Compound, System, Method, CBM depth below vacuum [eV], observed
(10-10) wurtzite GaN surface, 11.0-Å-thick slab, revPBE+D3(BJ), 3.6, "electron affinity = 4.06 eV ((10-10) face, scanning tunnelling spectroscopy in vacuum)"